Simulation summary

## fluorite-type CoSi2 [Fm-3m]
r2SCAN results
electronic DOS in a window of about ±0.2 eV centered on the Fermi energy: 0.321 states/eV per atom
Fermi velocity averaged over the Fermi surface: 7.896 10⁵ m/s

## La2NiTiO6 [Fm-3m]
rVV10+U results
computed bandgap energy: 2.17 eV

## ordered Sn0.5Si0.5C [P3m1, no. 156]
revPBE results
computed direct gap E_g,dir: 2.427 eV

## Cl2 Pb1 [Fm-3m, no. 225], -1.5% uniaxial strain along [110]
PBE results
computed bandgap energy: 3.37 eV
measured: unstrained Cl2 Pb1 (orthorhombic, Pnma): band gap 4.88 eV (298 K)

## Al2VO5 [I41/amd]
PBE+U results
length of lattice vector a: 5.367 angstrom
c-axis lattice parameter: 12.79 angstrom

## Bi1 Mn1 S3 [C2/m, no. 12], +2.25% biaxial strain in the (010) plane
rev-vdW-DF2 results
conduction-band effective mass: 0.60 m₀

## C1 Si13 [R3, no. 146]
LDA results
harmonic mean of the directional hole effective masses: 0.311 m₀

## N6 Nb5 Ta1 [P-6, no. 174]
MACE-MPA-0 (machine-learned potential) results
bulk elastic modulus: 329 GPa

## In [I-43d, no. 220], -3% biaxial strain in the (001) plane
r2SCAN results
electronic DOS in a window of about ±0.2 eV centered on the Fermi energy: 0.465 states/eV per atom
average in-plane stress (tensile positive): -1.080 GPa

## Ge1 Mg2 O6 Ti1 [R3, no. 146]
GW (G0W0@PBE) results
computed direct gap E_g,dir: 5.351 eV

## N2 Si1 Zn1 [P-6m2, no. 187]
LDA results
remark: doubtful: it includes the strain energy of another functional's geometry
formation energy per atom: 0.22 eV atom⁻¹

## B20 NiSi [P2_13, no. 198]
vdW-DF-C09 results
mean atomic volume: 11.3 Å³ per atom
measured: NiSi (Pnma): volume 12.09 Å³/atom (diffraction)